Simulation summary

At the DFT (PBE) level, K$_{3}$P$_{2}$Cl$_{9}$ in P321 shows a calculated minimum direct band gap of 3.03 eV.
According to HSE06 hybrid DFT, magnesium nitride chloride in I-42d has a calculated minimum direct band gap of 3.38 eV.
At the HSE06 hybrid DFT level, HfBrCl$_{2}$ in Amm2 shows a calculated minimum direct band gap of 0.79 eV.
At the HSE06 hybrid DFT level, As2TeSe2 in Cm shows a calculated minimum direct band gap of 1.28 eV.
At the HSE06 hybrid DFT level, Ag2ZnO2 in P41212 shows a calculated minimum direct band gap of 1.31 eV.
According to HSE06 hybrid DFT, NaDyS2 in R-3m (remark: 4f levels left out) has a calculated minimum direct band gap of 3.97 eV.
At the HSE06 hybrid DFT level, KBr·2H$_{2}$O in I-42d shows a calculated minimum direct band gap of 5.69 eV.
According to r2SCAN meta-GGA, NaCr$_{3}$O$_{8}$ (sodium chromium oxide) in C2/m has a calculated minimum direct band gap of 1.55 eV.
According to HSE06 hybrid DFT, BiGaO$_{3}$ (bismuth gallium oxide) in R-3 has a calculated minimum direct band gap of 4.39 eV.
At the DFT (PBE) level, KB$_{2}$F$_{7}$ in C2 shows a calculated minimum direct band gap of 7.67 eV.
According to r2SCAN+U, cesium titanium trichloride in C2/m has a calculated minimum direct band gap of 1.89 eV.
At the r2SCAN+U+rVV10 level, Mn(OH)$_{3}$·H$_{2}$O in P2$_{1}$ shows a calculated minimum direct band gap of 1.44 eV.
At the r2SCAN meta-GGA level, CuFeCr$_{4}$S$_{8}$ (copper iron chromium sulfide) in F-43m shows a calculated minimum direct band gap of 0.63 eV.
According to r2SCAN+U, iron antimonate in P2$_{1}$2$_{1}$2 has a calculated minimum direct band gap of 2.82 eV.
At the r2SCANh level, ZnInBS$_{4}$ in I-4 shows a calculated minimum direct band gap of 3.27 eV, a mass density of 3.71 g cm⁻³ and a decomposition energy (negative if stable) of 14 meV per atom.
According to r2SCAN+rVV10, β-chromium phosphate in Cmcm has a calculated minimum direct band gap of 2.58 eV.
According to r2SCAN+U+rVV10, Cs$_{3}$Mo$_{2}$Br$_{3}$Cl$_{6}$ in R3m has a calculated minimum direct band gap of 3.42 eV.
According to r2SCANh, Ba$_{3}$N$_{2}$(CN$_{2}$)$_{2}$ in C2/m has a calculated minimum direct band gap of 1.76 eV and a mass density of 3.96 g cm⁻³.
According to HSE06 hybrid DFT, Ba$_{4}$Ta$_{2}$O$_{9}$ (barium tantalum oxide) in P321 has a calculated minimum direct band gap of 5.10 eV.
At the r2SCAN meta-GGA level, nickel chromite in Imma shows a calculated minimum direct band gap of 1.07 eV. In experiments on NiCr2O4 (spinel, Fd-3m), the optical gap is 1.8 eV (ceramic, 298 K, direct-transition plot, UV-Vis absorption).
At the r2SCAN meta-GGA level, Co$_{2}$SnGeS$_{6}$ in P4$_{2}$cm shows a calculated minimum direct band gap of 1.07 eV.
According to DFT (PBE), CsCuMgSe2 in I-4m2 has a calculated minimum direct band gap of 1.35 eV.
At the HSE06 hybrid DFT level, Ag$_{3}$SbTe$_{3}$ in R3c shows a calculated minimum direct band gap of 1.42 eV.
According to HSE06 hybrid DFT, AgBaSeF in P4/nmm has a calculated minimum direct band gap of 2.27 eV.
At the HSE06 hybrid DFT level, Ba3Ge4C2 in Ibam shows a calculated minimum direct band gap of 0.70 eV.
At the HSE06 hybrid DFT level, KCdHfF$_{7}$ (potassium cadmium hafnium fluoride) in Cmcm shows a calculated minimum direct band gap of 7.46 eV.
According to HSE06 hybrid DFT, beryllium metaphosphate in I-42d has a calculated minimum direct band gap of 8.28 eV.
At the r2SCAN meta-GGA level, CoRh$_{2}$Se$_{4}$ (cobalt rhodium selenide) in C2/m shows a calculated minimum direct band gap of 0.16 eV.
According to HSE06 hybrid DFT, NaCd$_{2}$ScTe$_{4}$ (sodium cadmium scandium telluride) in P-3m1 has a calculated minimum direct band gap of 1.95 eV.
According to HSE06 hybrid DFT, Rb$_{2}$CuAuI$_{6}$ (rubidium copper gold iodide) in C2/m has a calculated minimum direct band gap of 1.10 eV.
At the HSE06 hybrid DFT level, chalcopyrite copper iron sulfide shows a calculated minimum direct band gap of 1.71 eV. As measured, CuFeS2 (I-42d) has a smallest direct gap of 0.76 eV (film, spectroscopic ellipsometry).
At the HSE06 hybrid DFT level, BaPtH4 in C2/c shows a calculated minimum direct band gap of 3.88 eV.